DFT results

Task: estimate the DFT (PBEsol) result for LiInO2 in P4_12_12, No. 92.
Answer: theoretical bandgap energy 1.7 eV
When LiInO2 (I41/amd) is measured, the optical gap is 4.0 eV (from a Tauc plot, at an unstated temperature, by diffuse reflectance, on a powder).

Q: What does GLLB-SC give for a 2D sheet of ordered SnS0.75Se0.25 (biaxial strain ε_∥ = +2.25%)?
A: The theoretical bandgap energy is 1.8 eV.

Task: estimate the HSE06 hybrid DFT result for YScAlN3 in Cm (+3% uniaxial strain along [010], other dimensions held).
Answer: theoretical bandgap energy 1.4 eV

Q: What does HSE06 hybrid DFT give for Li2ScInI6 in Fm-3m, No. 225?
A: The theoretical bandgap energy is 2.3 eV.